Task: estimate the PBE result for monoclinic CrO4Pb (P2_1/c).
Answer: shear modulus of a randomly oriented polycrystal 15.1 GPa, effective isotropic Young modulus Y 38.7 GPa, polycrystalline Poisson's ratio ν 0.277, C11 80.4 GPa, C12 4.9 GPa and C13 21.5 GPa

Q: What does optB88-vdW give for ScF3 (Pm-3m)?
A: The shear modulus of a randomly oriented polycrystal is 42.2 GPa, the effective isotropic Young modulus Y is 110 GPa, the polycrystalline Poisson's ratio ν is 0.305, the C11 is 246 GPa, the C12 is 18.2 GPa and the C13 is 18.2 GPa.

Q: What does r2SCAN+U give for rhombohedral BiFeO3 (R3c)?
A: The shear modulus of a randomly oriented polycrystal is 44.7 GPa, the effective isotropic Young modulus Y is 118 GPa, the polycrystalline Poisson's ratio ν is 0.323, the C11 is 229 GPa, the C12 is 120 GPa and the C13 is 48.7 GPa.
Experimentally, it has a C11 of 215 GPa (by acoustic pump-probe spectroscopy, on a single crystal).

Q: What does SCAN give for C2SiTi3 MAX phase?
A: The shear modulus of a randomly oriented polycrystal is 150 GPa, the effective isotropic Young modulus Y is 359 GPa, the polycrystalline Poisson's ratio ν is 0.196, the C11 is 390 GPa, the C12 is 91.5 GPa and the C13 is 107 GPa.
When C2SiTi3 (P63/mmc) is measured, the shear modulus is 143.8 GPa (polycrystal, 298 K, resonant ultrasound spectroscopy), the Young's modulus is 326 GPa and the Poisson's ratio is 0.192.

Q: What does r2SCAN+rVV10 give for wurtzite CdS (P63mc)?
A: The shear modulus of a randomly oriented polycrystal is 15.8 GPa, the effective isotropic Young modulus Y is 43.8 GPa, the polycrystalline Poisson's ratio ν is 0.384, the C11 is 85.3 GPa, the C12 is 55.2 GPa and the C13 is 47.9 GPa.
Experimentally, it has a shear modulus of 15 GPa, a Young's modulus of 42 GPa (hexagonal, 293 K, polycrystal average from single-crystal data), a Poisson's ratio of 0.364 (isotropic average of measured elastic constants), a C11 of 83.1 GPa (wurtzite), a C12 of 53.21 GPa (hexagonal, single crystal, 298 K) and a C13 of 47.5 GPa (hexagonal, single crystal, 298 K).

Q: What does optB86b-vdW give for Al (Fm-3m)?
A: The shear modulus of a randomly oriented polycrystal is 29.2 GPa, the effective isotropic Young modulus Y is 77.8 GPa, the polycrystalline Poisson's ratio ν is 0.334, the C11 is 113 GPa, the C12 is 60.5 GPa and the C13 is 60.5 GPa.
As measured, Al (Fm-3m) has a shear modulus of 24.5 GPa (commercial purity, 99.0% Al), a Young's modulus of 70.3 GPa (99% purity), a Poisson's ratio of 0.345 (isotropic), a C11 of 107 GPa (single crystal, 300 K) and a C12 of 61.3 GPa (cubic, single crystal, 298 K).

Task: estimate the vdW-DF3-opt2 result for α-CuInSe2.
Answer: shear modulus of a randomly oriented polycrystal 20.5 GPa, effective isotropic Young modulus Y 55.0 GPa, polycrystalline Poisson's ratio ν 0.341, C11 73.4 GPa, C12 49.7 GPa and C13 49.8 GPa
In the lab, it shows a shear modulus of 21.81 GPa (polycrystal, 295 K, from pulse-echo speeds of sound), a Young's modulus of 68.8 GPa (chalcopyrite, ultrasound) and a Poisson's ratio of 0.35 (polycrystal, 295 K, from pulse-echo speeds of sound).

Task: estimate the RPBE result for huanzalaite (MgO4W).
Answer: shear modulus of a randomly oriented polycrystal 43.1 GPa, effective isotropic Young modulus Y 115 GPa, polycrystalline Poisson's ratio ν 0.337, C11 196 GPa, C12 69.8 GPa and C13 81.5 GPa